compound, space group, system, theory, remark, result, experiment
CsNi2As2 (cesium nickel arsenide), I4/mmm, -, r2SCAN+rVV10, -, magnetization M 0.0 μB per atom, -
Pr3Cu3Sb4 (praseodymium copper antimonide), I-43d, -, hybrid DFT (HSE06), 4f levels left out, calculated band gap 0.5 eV, -
Nb5CoGa2, I4/mcm, -, DFT (r2SCAN), -, modulus of elasticity in shear 69 GPa; Young's modulus 182 GPa, -
Ti20S21 (titanium sulfide), Pmm2, -, r2SCAN+rVV10, -, calculated band gap 0.0 eV, -
Mg2ZnO3 (magnesium zinc oxide), Cmc2_1, -, hybrid DFT (HSE06), -, calculated band gap 4.3 eV, -
Ge3MgO9Ti, P-1, -, DFT (r2SCAN), -, B0 202 GPa, -
DyGaO3, P63cm, -, DFT (r2SCAN), -, enthalpy of formation -3.0 eV atom⁻¹, -
lutetium oxyselenide (Lu2O2Se), I4/mmm, -, hybrid DFT (HSE06), -, calculated band gap 2.7 eV, -
Co-Pt compound CoPt, Cmcm, (021) surface, DFT (r2SCAN), -, vacuum work function 4.5 eV, -
La-Cu compound La3Cu5, Pnma, -, DFT (r2SCAN), -, crystal density 7.21 g/cm³; energy relative to competing phases 37 meV atom⁻¹; atomisation energy per atom 4.06 eV atom⁻¹; total density of states (TDOS) at EF 0.75 per eV per atom, -
AsB3O6, P2_12_12_1, -, DFT (r2SCAN), -, enthalpy of formation -2.2 eV atom⁻¹, -
Lu2OCl4, P42/n, -, "an estimate of Ce³⁺'s light (r2SCAN+U ΔSCF and a learned potential's force constants, scaled to measurement)", -, estimated Ce³⁺ 5d→4f emission energy 3.41 eV, -
Bi4O8TeY2, P4/mmm, "neutral bismuth vacancy (VBi), Bi-rich growth conditions", r2SCAN+rVV10, -, E_f 3.3 eV, -
Mg2HfS4 (magnesium hafnium sulfide), Cmmm, "(010) surface, slab: large", the study of adsorption in HSE06+D4 (starting from r2SCAN+rVV10's structures), -, E_ads of CO (HSE06+D4) -0.63 eV, -
Cr12CsMo2Nb14Si6Te2V9, P-6m2, -, DFT (r2SCAN), -, magnetization M 0.0 μB per atom, -
MnP-type platinum monogermanide, -, "(011) surface, sites: 1", "RPA, on RPBE's structures", -, adsorption energy of CO in the random phase approximation -0.35 eV, -
LuBiMg2O6, P-1, -, hybrid DFT (HSE06), -, calculated direct band gap 3.28 eV, -
scheelite-type hafnium orthosilicate, -, copper interstitial defect (Cu_i), "r2SCAN, against HSE06's band edges", -, donor ionization energy 1.05 eV; EA − EV 5.75 eV; deepest defect level measured from the nearest band edge 2.37 eV, -
AuBGe30IrNi26Pt4Sb, Pm, -, DFT (r2SCAN), -, magnetization M 0.0 μB per atom, -
strontium dinitrate (Sr(NO3)2), Pa-3, -, DFT (PBEsol), -, B0 35 GPa, bulk modulus = 33.7 GPa (at 293 K)
LiY2I3 (lithium yttrium iodide), I4/mmm, against: water, G₀W₀@r2SCAN, -, calculated QP gap at the G0W0 level 1.25 eV, -
Sr4PdSe3 (strontium palladium selenide), P-6m2, -, hybrid DFT (HSE06), -, calculated band gap 0.3 eV, -
Sr9Y2Bi2Se9, C2/m, -, DFT (r2SCAN), -, average volume per atom 31 Å³ per atom, -
TaNbB2, Amm2, -, DFT (PBEsol), -, magnetization M 0.0 μB per atom, -